First-principles data

* Na3Br2Cl (Cmcm, no. 63): TASK electron band mass 0.40 mₑ
* stishovite (SiO2) (P42/mnm, no. 136), uniaxially strained by -3% along [100]: non-SCC DFTB (tight binding) volume 7.4 Å3/atom [experimental value: unstrained SiO2 (P42/mnm): volume = 7.75 Å³/atom (diffraction)]
* Lu3GaC (Pm-3m, no. 221): PET-OMat-S (machine-learned potential) enthalpy of formation -0.57 eV/atom
* Rb3K3OS2 (Fmm2): DFT-r2SCAN enthalpy of formation -1.12 eV/atom
* InCu2Sn4 (R-3m, no. 166), +2% (11-20) biaxial strain, out-of-plane dimension fixed: DFT-PBEsol min. optical phonon freq. at Γ (imag. as negative) 49.62 cm⁻¹
* Ga4AlAs3N2 (C2), at 4 GPa: DFT-HSE06 (remark: without LO-TO splitting) maximum zone-center phonon frequency (no LO-TO splitting) 625 cm⁻¹
* ordered CdGe0.5Si0.5P2 (I-4, no. 82), in the unit cell of Cd2GeSiAs4: DFT-HSE06 calculated lowest direct band-gap energy E_dir 1.351 eV
* ordered Ga0.25Al0.75N (P-4m2, no. 115): DFT-r2SCAN (remark: doubtful: the pseudopotential, basis or grid may have caused an error) min. optical phonon freq. at Γ (imag. as negative) 201.3 cm⁻¹
* YRu2In2C (P4/mmm, no. 123): DFT-r2SCAN volume 17.6 Å3/atom
* ordered Cs0.25K0.25Rb0.5MgBi (I4mm, no. 107): DFT-HSE06 K_0 18 GPa
* alpha′-Ag3In (Pm-3m, no. 221): PET-OMAD-S (machine-learned potential) volume 17.8 Å3/atom [experimental value: volume = 17.79 Å³/atom (diffraction)]
* ordered HfSe1.5Te0.5 (P3m1, no. 156): HSE06+D3(BJ) calculated bandgap energy 0.00 eV